Formula  Space group  System  Method  Remark  Result  measured
Pd7Ag6  R-3m  (10-11) surface  r²SCAN  -  surface energy σ 1.2 J m-2  -
La<sub>4</sub>Rh<sub>3</sub>Au (110) surface  Pmm2  -  r²SCAN  perhaps lowered by a distortion  surface energy σ 0.8 J m-2  -
SrSbS<sub>2</sub>F  P4/nmm  -  HSE06+D3  -  theoretical lowest direct bandgap 0.38 eV; bandgap calculated with spin–orbit coupling (SOC) 0.28 eV; D<sub>calc</sub> 4.65 g/cc; energy above the convex hull of competing phases 38 meV/atom  -
Mg2HgSe3  Cc  neutral Mg vacancy  r²SCAN  -  net magnetic moment of the vacancy supercell relative to the pristine supercell 0.00 μB  -
beta-CdP<sub>2</sub>  P4<sub>3</sub>2<sub>1</sub>2  -  r2SCAN+rVV10  -  shear elastic modulus 29 GPa; elastic modulus 77 GPa  -
Mg<sub>3</sub>FeO<sub>4</sub>  C2/m  -  mBJ  -  theoretical E<sub>g</sub>^dir − E<sub>g</sub> (mBJ) 0.00 eV  -
Pb2VO2(SeO3)2Cl  P21  (10-2) surface  r²SCAN  -  surface energy σ 0.2 J m-2  -
orthorhombic PdGe  -  -  revTPSS  -  E<sub>form</sub> -0.5 eV atom⁻¹  -
calcite-type TiBO3  R-3c  -  r2SCAN+rVV10  -  maximum on-site magnetic moment 0.74 μB; saturation magnetization 0.25 T; E(lowest non-FM order) − E(FM) 3 meV per magnetic atom  -
Nb5Si3  I4/mcm  -  r²SCAN  -  shear elastic modulus 135 GPa; elastic modulus 332 GPa  Young's modulus 330 GPa
BaMg<sub>6</sub>Ag<sub>4</sub> (30-31) surface  P-6m2  -  r²SCAN  -  surface energy σ 0.8 J m-2  -
HfTi<sub>6</sub>Sn<sub>4</sub>  R-3m  -  r²SCAN  -  shear elastic modulus 45 GPa; elastic modulus 119 GPa  -
Cu2CdSnS4  Pmn21  -  r²SCAN  -  bulk modulus B<sub>0</sub> 71 GPa  -
K<sub>2</sub>MnO<sub>4</sub>  Pnma  -  r2SCAN+U  -  theoretical E<sub>g</sub> 0.3 eV  -
TmPO4  I41/amd  -  r²SCAN  -  shear elastic modulus 76 GPa; elastic modulus 198 GPa  Young's modulus 162 GPa (polycrystal, 98% dense)
KNa<sub>3</sub>Al<sub>4</sub>S<sub>6</sub> (131) surface  C2/m  -  r2SCAN+rVV10  -  ionization potential 4.5 eV  -
Ag<sub>3</sub>Sn<sub>2</sub>Ge<sub>3</sub>P<sub>6</sub>  I-43m  -  r2SCAN+rVV10  -  bulk modulus B<sub>0</sub> 74 GPa  -
MgFeGaO<sub>4</sub>  P4<sub>1</sub>22  -  HSE06  -  theoretical lowest direct bandgap 3.39 eV  -
Sc<sub>4</sub>Bi<sub>3</sub>Te  P6<sub>3</sub>/mmc  -  r2SCAN+rVV10  -  theoretical E<sub>g</sub> 0.0 eV  -
Sr<sub>6</sub>YGa(BO<sub>3</sub>)<sub>6</sub> (3-2-12) surface  R-3  -  G0W0@r2SCAN, with the vacuum from r2SCAN  about 0.3 eV more on a face of like energy  electron affinity χ at the G_0W_0 level 0.37 eV; ionisation energy of the most stable surface (G₀W₀) 8.02 eV  -
Li<sub>3</sub>CuO<sub>3</sub>  P4<sub>2</sub>/mnm  -  r2SCAN+rVV10  -  bulk modulus B<sub>0</sub> 88 GPa  -
L11 NiCu (0001) surface  R-3m  -  RPBE  relaxed again to a volume 9% larger than its try's  nitrogen adsorption energy calculated with the RPBE functional -0.11 eV  -
TlIn<sub>5</sub>S<sub>7</sub>  P2<sub>1</sub>/m  -  r²SCAN  -  shear elastic modulus 23 GPa; elastic modulus 59 GPa  -
Ba<sub>2</sub>Zn(PO<sub>4</sub>)<sub>2</sub> (001) surface  C2/m  -  DD-RSH-CAM, as a correction to r2SCAN  -  E<sub>vac</sub> − E<sub>VBM</sub> (DD-RSH-CAM) 8.65 eV; EA (DD-RSH-CAM) 0.56 eV  -
Ba<sub>3</sub>MgIr<sub>2</sub>O<sub>9</sub>  P6<sub>3</sub>/mmc  -  r²SCAN  -  volume per atom 14 Å3/atom  -
ordered Ga<sub>0.875</sub>Al<sub>0.125</sub>Sb  F-43m  -  HSE06  -  bandgap calculated with spin–orbit coupling (SOC) 0.60 eV; D<sub>calc</sub> 5.34 g/cc; energy above the convex hull of competing phases 2 meV/atom  -
Ta<sub>4</sub>Ir (121) surface  I4/m  -  r²SCAN  -  surface energy σ 2.7 J m-2  -
CaAl2Si2-type BaCd<sub>2</sub>As<sub>2</sub>  -  -  HSE06  -  theoretical E<sub>g</sub> 1.0 eV  band gap 0.73 eV (powder, photoluminescence)
inverse spinel NiGa<sub>2</sub>O<sub>4</sub>  Imma  -  HSE06  -  volume per atom 10 Å3/atom  -
In<sub>5</sub>Bi<sub>3</sub>  I4/mcm  -  PBEsol  -  bulk modulus B<sub>0</sub> 46 GPa  -
Cs3(CO3)Cl  Pnma  -  r2SCAN+rVV10  -  net magnetization 0.0 μ_B/atom  -
Sc<sub>6</sub>AsS<sub>5</sub>  C2/m  -  r²SCAN  100% if the elements aren't told apart  relative area of the most exposed facet family in the Wulff construction 67 %  -